First-principles data

Task: estimate the r²SCAN result for Hf3TaCN3 (P4/mmm).
Answer: density 13.91 g/cm³, mean distance to the nearest neighbour 2.238 Å, lattice constant a 3.185 Å, lattice constant c 9.064 Å and mean distance from the Ta site to its 6 nearest neighbours 2.258 Å

Q: What does PET-OMat-S (machine-learned potential) give for Rb₄Au₂HCl (P2/m, monoclinic)?
A: The bulk modulus is 10 GPa.

Q: What does r²SCAN give for ScGaCO (R-3m)?
A: The calculated smallest direct gap is 1.639 eV.

Task: estimate the HSE06 result for KSe₈ (I4/mmm, tetragonal).
Answer: density of states within about 0.2 eV of the Fermi level 0.458 states/eV per atom

Q: What does LDA give for TlInS (Cmcm, orthorhombic)?
A: The volume is 25.7 Å³ per atom.

Task: estimate the r²SCAN result for indium sulfide (C2/m, monoclinic) (+3% biaxial strain in the (001) plane).
Answer: calculated band gap 1.30 eV
Experiment gives unstrained In2S3 (I41/amd) a band gap of 2.12 eV (powder, optical characterisation).

Task: estimate the rev-vdW-DF2 result for CaIn₂PbBr₆ (R3, rhombohedral) (+1.5% uniaxial strain along [0001]).
Answer: calculated smallest direct gap 3.042 eV

Q: What does PET-OMAD-S (machine-learned potential) give for ReB2-type ruthenium diboride (+1% uniaxial strain along [0001])?
A: The volume is 8.8 Å³ per atom.
Experiment gives unstrained RuB2 (Pmmn) a volume of 8.97 Å³/atom (diffraction).

Task: estimate the r2SCAN+rVV10 result for LaInCu₂O₄ (P-3m1, trigonal).
Answer: calculated band gap 0.68 eV

Task: estimate the HSE06 result for TiCoPtGa (I-4m2) (at 2 GPa) (remark: without LO-TO splitting).
Answer: highest zone-center phonon 294 cm⁻¹

Q: What does MACE-MPA-0 (machine-learned potential) give for IrNi (Pm-3m, cubic) (on the lattice of IrAl) (remark: without LO-TO splitting)?
A: The highest zone-center phonon is 175 cm⁻¹.

Task: estimate the GGA-PBEsol result for calcium nitride bromide (R-3m, rhombohedral).
Answer: bulk modulus 61 GPa